TeSeO₃ in Pnma, #62 by DFT-r2SCAN => calculated density 5.63 g cm⁻³, energy relative to competing phases 261 meV/atom, cohesive energy Ec 3.26 eV/atom
aluminum niobate in P6₄22, #181 by DFT-PBE => calculated density 2.59 g cm⁻³, energy relative to competing phases 40 meV/atom, cohesive energy Ec 6.61 eV/atom
Cs2PdSe4 in Cmcm by r2SCAN+rVV10 => formation energy from the elements -0.8 eV/atom
Li2AgYBr6 in C2 by DFT-HSE06 => calculated electronic band gap 4.7 eV
3R-AgScO₂ by DD-r2SCANH with spin-orbit coupling => calculated electronic band gap 4.0 eV; vs measured: optical gap 3.8 eV (powder, diffuse reflectance)
manganese uranate in R-3m, #166 by r2SCAN+U => calculated density 8.30 g cm⁻³, energy relative to competing phases 41 meV/atom; vs measured: MnUO4 (Imma): density 7.54 g/cm³ (X-ray density)
BaAu₂Ge₂ in I4/mmm, #139 by DFT-r2SCAN => calculated density 9.65 g cm⁻³, cohesive energy Ec 3.81 eV/atom, DOS at the Fermi level 0.47 per eV per atom
FeOCl·H₂O in Aem2, #39 by r2SCAN+rVV10 => formation energy from the elements -1.2 eV/atom